Within DFT (PBE), a LiCdSn(11-20) slab (P63/mmc) (9.6 Å thick) is found to have a N(E) within ~0.2 eV of EF of 0.333 states/eV per atom.

Iridium substituting for rhodium in Li4RhH4 (I4/m) (1/4 substitution) was studied in DFT (PBEsol), where its N(E) within ~0.4 eV of EF equals 0.137 states/eV per atom.

Within PBE+D3(BJ), the neutral tungsten vacancy (site 1 of 4) in WSSe (P3m1) (36-atom supercell, elemental reference states) is found to have an E_f of 5.33 eV.

An ultrathin sheet of MoSn2S6 (R-3) (layer count 2) was studied in DFT-LDA (remark: doubtful: the cells may differ in a second way, such as a distortion that only some of them made, so their differences needn't come from the stated change), where its work function φ equals 6.08 eV.

Ti6BSi2 (P-62m) was studied in DFT (PBE), where its cell volume per atom equals 14.7 Å3/atom. Measurements on it find a volume of 14.86 Å³/atom (diffraction).

a h-tungstic oxide(11-20) slab (P6/mmm) (12.3 Å thick) was studied in hybrid DFT (HSE06), where its ionisation energy equals 8.07 eV.

a HfZrC2(110) slab (P4/mmm) (9.4 Å thick) was studied in DFT (r2SCAN), where its work function φ equals 3.98 eV.

Bi substituting for Se in Mo2S3Se (P3m1) (1 in 4) was studied in PBE+D3(BJ), where its a equals 3.183 Å, its length of lattice vector c equals 12.43 Å, its average nearest-neighbor distance at the 3-coordinate dopant site equals 2.871 Å and its per-atom volume change ΔV/V0 equals 1.853 %.

A sheet of Sn2Ge2Se5O3 was studied in hybrid DFT (HSE06), where its computed band gap Eg equals 0.40 eV.

Within MACE-MPA-0 (machine-learned potential), Ba3Zr2SnO9 (P-3m1) is found to have a bulk modulus K of 143 GPa.

a wolframite-type indium orthoniobate(001) slab (5.1 Å thick) was studied in DFT-LDA, where its ionisation energy equals 7.04 eV.

rhombohedral bismuth triselenide (R-3m) was studied in hybrid DFT (HSE06), where its computed band gap Eg equals 0.57 eV. Experimentally, Bi2Se3 (R-3m) has a band gap of 0.22 eV (rhombohedral tetradymite, 10 K, luminescence).

Within PW91, a ZrTiN2(11-20) slab (P-6m2) (9.1 Å thick) is found to have a computed band gap Eg of 0.00 eV.

Within r2SCAN+SOC, zirconium substituting for yttrium in C15 yttrium dialuminide (1/8 substitution) is found to have an energy of substitution of 0.21 eV.

Within HSE06@PBE, a cubic sodium tetrathiophosphate(001) slab (17.3 Å thick) is found to have an ionisation energy of 6.44 eV.

Rubidium substituting for calcium (site 1 of 2) in Ca2ZnGe3H2 (Pm) (1/8 substitution) was studied in DFT (PBEsol), where its N(E) within ~0.4 eV of EF equals 0.114 states/eV per atom.

a HfTi4N5(001) slab (I4/m) (6.5 Å thick) was studied in DFT (PBE), where its work function φ equals 2.76 eV.

The neutral hafnium vacancy (site 1 of 3) in Hf3Ti2NbN6 (Pm) (periodic cell with 24 atoms) was studied in DFT (PBE), where its N(E) within ~0.4 eV of EF equals 0.334 states/eV per atom.

Within r2SCAN+D3(BJ), Sb3GaSe2S2Te2 (Cm) (remark: doubtful: the cell and its end members may not have kept one structure) is found to have an energy relative to the composition-weighted average of Sb3GaSe4Te2 and Sb3GaS4Te2 in their Cm forms of 14.66 meV atom⁻¹.

A (010)-oriented slab of lanthanum yttriate (LaYO3) (ca. 8 Å thick, in the ordered crystal's own setting, outermost La sites occupied by Lu) was studied in HSE06@PBE, where its computed Eg^dir equals 4.372 eV.

Within DFT (PBEsol), the (110) surface of γ-CuI (F-43m) (10.6 Å film) is found to have a specific surface energy of 0.16 J/m^2.

AlIn3N4 (P-43m) was studied in DFT (PBEsol), where its transverse acoustic velocity vT in polycrystalline form equals 3.199 km/s and its Debye temperature derived from elastic moduli equals 441.5 K.

Hf4CN3 (Pm-3m) was studied in DFT (r2SCAN), where its N(E) within ~0.4 eV of EF equals 0.246 states/eV per atom, its highest Γ-point phonon frequency of the simulation cell equals 582.9 cm^-1 and its energy relative to the composition-weighted average of HfC and HfN in their Fm-3m forms equals -52.18 meV atom⁻¹.

a GaAl2P2As(010) slab (Imm2) (7.8 Å thick) was studied in HSE06@PBE, where its EA equals 3.95 eV.

Within PBE+D4, a wurtzite boron monophosphide(11-20) slab (8.0 Å thick) is found to have a specific surface energy of 2.13 J/m^2.

a Na2Be2O3(001) slab (P21/c) (4.9 Å thick) was studied in MACE-MPA-0+D3(BJ) (machine-learned potential), where its specific surface energy equals 1.03 J/m^2.

Within DFT (PBE), boron substituting for carbon (site 4 of 6) in SnSi5C6 (Cm) (1/12 substitution) is found to have an a of 16.63 Å, a b-axis lattice constant of 3.179 Å, a length of lattice vector c of 5.267 Å, an average nearest-neighbor distance at the 4-coordinate dopant site of 2.002 Å and a per-atom volume change ΔV/V0 of 1.635 %.

Within DFT-LDA, the (11-20) surface of Ba2PCl (R-3m) (6.8 Å film) is found to have a computed band gap Eg of 0.38 eV.

The neutral tin vacancy in Ba3ZrSn2O9 (P4/mmm) (30-atom supercell, elemental reference states) was studied in DFT (PBEsol), where its E_f equals 11.03 eV.

an In2Al2N3P(010) slab (Cm) (3.5 Å thick) was studied in RPBE+D3, where its EA equals 3.29 eV.

MnSnAs2O8 (C2/m) was studied in DFT (PBE), where its largest on-site spin moment equals 4.431 Bohr magnetons.

Within MS2, a neutral interstitial fluorine atom in vanadium(IV) oxide (VO2) (Pnma) (supercell size: 24 atoms, chemical potential limit: V-rich) (remark: doubtful: it includes the strain energy of another functional's geometry) is found to have an E_f of -2.69 eV.